Computed values

[DFT (PBEsol)] Hf2S [P6_3/mmc, no. 194], (0001) biaxial strain, ε = +0.75%: volume = 19.0 Å³/atom
[DFT (PBEsol)] Na2MgHgF6 [R3, no. 146]: volume = 13.4 Å³/atom
[DFT-LDA] Mg4LaY [F-43m, no. 216]: volume = 25.3 Å³/atom
[HSE06 hybrid DFT] CdTiSeO6 [P312, no. 149]: volume = 11.5 Å³/atom
[PET-MAD-S 1.6 (machine-learned potential)] CSi3 [Cm, no. 8]: volume = 14.3 Å³/atom
[HSE12s] RuWO4 [I4_1md, no. 109]: volume = 10.7 Å³/atom
[r2SCAN meta-GGA] CaHgI2 [R-3m, no. 166]: volume = 43.4 Å³/atom
[HSE06 hybrid DFT] SnPbSi [P3m1, no. 156]: volume = 31.4 Å³/atom
[DFT (PBEsol)] Hg4ZnSTe4 [Cm, no. 8]: volume = 31.0 Å³/atom
[HSE12s] GeS2 [Fdd2, no. 43], uniaxially strained by -0.8% along [010]: volume = 28.4 Å³/atom; vs observed: unstrained GeS2 (Fdd2): volume = 24.82 Å³/atom (diffraction)
[rVV10] MoTlOCl4 [C2, no. 5], (100) biaxial strain, ε = -0.75%: volume = 23.8 Å³/atom
[HSE06 hybrid DFT] Y2RuZn [P4/mmm, no. 123]: volume = 21.3 Å³/atom
[r2SCAN meta-GGA] CSi5 [Cmc2_1, no. 36]: volume = 17.8 Å³/atom
[r2SCAN meta-GGA] Ti3C2Al [P63/mmc]: volume = 12.7 Å³/atom
[HSE06 hybrid DFT] In4N2PAs [I-4], +3% biaxial strain in the (001) plane: volume = 20.7 Å³/atom
[DFT (PBEsol)] Pb3MgS2Se2 [R3m, no. 160]: volume = 25.0 Å³/atom
[DFT (PBEsol)] CsRb2Bi [Fm-3m, no. 225]: volume = 44.9 Å³/atom
[HISS] Ti2Ru2C3 [C2/m, no. 12]: volume = 11.0 Å³/atom
[TM] KMg4SbBi2 [P4/mmm, no. 123], uniaxially strained by +2.4% along [001]: volume = 30.7 Å³/atom
[PET-OMAD-S (machine-learned potential)] AlTe [Fm-3m, no. 225], uniaxially strained by +1.5% along [001]: volume = 24.3 Å³/atom
[MACE-MPA-0 (machine-learned potential)] LaTlSTe [R3m, no. 160]: volume = 34.2 Å³/atom
[MS-B86bl] Ga5AlN6 [Cmmm, no. 65], (001) biaxial strain, ε = +1%: volume = 9.5 Å³/atom
[DFT (PBEsol)] Hf2Cr3Mn [R-3m, no. 166], uniaxially strained by +3.6% along [11-20]: volume = 14.3 Å³/atom
[PET-OMat-S+D3(BJ) (machine-learned potential)] HfSnPtSe6 [R3]: volume = 23.7 Å³/atom